Computed values

KYb2NiO5 in P4/mbm / a learned potential, on a structure that the potential relaxed and DFT didn't / mean atomic volume of the structure optimised with a machine-learned potential and not with DFT 12.29 Å³ per atom / MLIP formation energy (MLIP-relaxed structure, no DFT relaxation) -2.588 eV per atom / ΔE_MLIP vs. competing phases (MLIP-relaxed, not DFT-relaxed) 81 meV per atom
tetrasodium silicate in C2 / a learned potential, on a structure that the potential relaxed and DFT didn't / mean atomic volume of the structure optimised with a machine-learned potential and not with DFT 12.89 Å³ per atom / MLIP formation energy (MLIP-relaxed structure, no DFT relaxation) -2.254 eV per atom / ΔE_MLIP vs. competing phases (MLIP-relaxed, not DFT-relaxed) 126 meV per atom; vs measured: Na4SiO4 (P-1): volume 12.71 Å³/atom (diffraction); Na4SiO4 (monoclinic): formation enthalpy -2106 kJ/mol (298 K)
TlCuC2N2 in P21/c / a learned potential, on a structure that the potential relaxed and DFT didn't / mean atomic volume of the structure optimised with a machine-learned potential and not with DFT 17.98 Å³ per atom / MLIP formation energy (MLIP-relaxed structure, no DFT relaxation) 0.313 eV per atom / ΔE_MLIP vs. competing phases (MLIP-relaxed, not DFT-relaxed) 328 meV per atom
HgBi2F8 in P-1 / a learned potential, on a structure that the potential relaxed and DFT didn't / mean atomic volume of the structure optimised with a machine-learned potential and not with DFT 13.73 Å³ per atom / MLIP formation energy (MLIP-relaxed structure, no DFT relaxation) -2.114 eV per atom / ΔE_MLIP vs. competing phases (MLIP-relaxed, not DFT-relaxed) 31 meV per atom